Computed values

r²SCAN gives LaPtSb (P63mc) an atomic volume of 25.6 Å³ per atom.

r²SCAN+rVV10 gives TlSbS2 (C2/c) an atomic volume of 27.2 Å³ per atom. When TlSbS2 (P-1) is measured, the volume is 26.66 Å³/atom (diffraction).

r²SCAN+U predicts that F$_{6}$LiV$_{2}$ (R3, rhombohedral) has an atomic volume of 11.6 Å³ per atom.

r²SCAN+rVV10 predicts that AlNZr$_{3}$ (Cmcm, orthorhombic) has an atomic volume of 17.4 Å³ per atom.

r²SCAN+U predicts that K3FeO2(O2) (C2/c) has an atomic volume of 17.9 Å³ per atom. Measurements on K3FeO2(O2) (Pnma) find a volume of 17.15 Å³/atom (diffraction).

r²SCAN+rVV10 predicts that Bi$_{2}$Cs$_{2}$Se$_{6}$Zr (P$\bar{3}$1m, trigonal) has an atomic volume of 33.9 Å³ per atom.

r²SCAN predicts that B$_{2}$CoNi (Pmn2$_{1}$, orthorhombic) has an atomic volume of 7.8 Å³ per atom.

r²SCAN+U predicts that Ni2(AsO4)Cl (I41/amd) has an atomic volume of 13.5 Å³ per atom.

GGA-PBE gives Bi$_{3}$Ca$_{3}$Na$_{2}$ (P6$_{3}$/mcm, hexagonal) an atomic volume of 33.1 Å³ per atom.

HSE predicts that Sc3GaO6 (Pna21) has an atomic volume of 11.8 Å³ per atom.

r²SCAN gives EuH$_{2}$Si (Pnma, orthorhombic) an atomic volume of 13.8 Å³ per atom.

r²SCAN+rVV10 predicts that Te$_{6}$Th$_{2}$Tl (Amm2, orthorhombic) has an atomic volume of 35.2 Å³ per atom.

r²SCAN predicts that Zr3Co4Sn3 (Imm2) has an atomic volume of 17.6 Å³ per atom.

GGA-PBE gives ZrRu2S4 (Fd-3m) an atomic volume of 18.9 Å³ per atom.

GGA-PBE gives TaCoP (Pnma) (no spin) an atomic volume of 12.7 Å³ per atom.

GGA-PBE gives A15 GaNb$_{3}$ an atomic volume of 17.4 Å³ per atom. Experiment gives it a volume of 17.21 Å³/atom (diffraction).

GGA-PBE gives AlLi$_{8}$ (P$\bar{3}$m1, trigonal) an atomic volume of 18.4 Å³ per atom.

r²SCAN+rVV10 predicts that BrCl$_{2}$CsSn (P4/mmm, tetragonal) has an atomic volume of 35.4 Å³ per atom.

r²SCAN+rVV10 gives Ba$_{3}$NSn (Pm$\bar{3}$m, cubic) an atomic volume of 33.3 Å³ per atom.

r²SCAN+rVV10 gives NaNb$_{3}$Se$_{6}$ (P$\bar{6}$2m, hexagonal) an atomic volume of 23.9 Å³ per atom.

r²SCAN+U predicts that BaAgFeIrO6 (R3) has an atomic volume of 12.2 Å³ per atom.

r²SCAN gives Au$_{2}$SnY (Fm$\bar{3}$m, cubic) an atomic volume of 21.4 Å³ per atom.

r²SCAN predicts that CrMoO$_{7}$V (P$\bar{1}$, triclinic) has an atomic volume of 13.9 Å³ per atom. Experimentally, it has a volume of 13.91 Å³/atom (153 K, diffraction).

r²SCAN+rVV10 gives RbNi2Zn4Sb2 (I4/mmm) an atomic volume of 20.4 Å³ per atom.

r²SCAN gives Ba$_{2}$FeO$_{6}$Pb (P4mm, tetragonal) an atomic volume of 14.2 Å³ per atom.

r²SCAN+rVV10 predicts that BaBr$_{6}$Th (Pmma, orthorhombic) has an atomic volume of 31.0 Å³ per atom.

r²SCAN+U predicts that CoO$_{3}$Sr (Cmcm, orthorhombic) has an atomic volume of 15.9 Å³ per atom. In experiments on CoO3Sr (Pm-3m), the volume is 11.23 Å³/atom (diffraction).

r²SCAN+rVV10 predicts that O$_{8}$Ra$_{7}$Sr (P4/mmm, tetragonal) has an atomic volume of 22.4 Å³ per atom.

r²SCAN gives In$_{3}$K$_{4}$Pt$_{5}$ (Amm2, orthorhombic) an atomic volume of 22.6 Å³ per atom.

r²SCAN+U+rVV10 predicts that Cl$_{3}$RbTi (C2/m, monoclinic) has an atomic volume of 26.2 Å³ per atom.

r²SCAN gives La2AlAs (Cmcm) an atomic volume of 30.6 Å³ per atom.

r²SCAN gives B$_{4}$MnW$_{3}$ (Amm2, orthorhombic) an atomic volume of 10.0 Å³ per atom.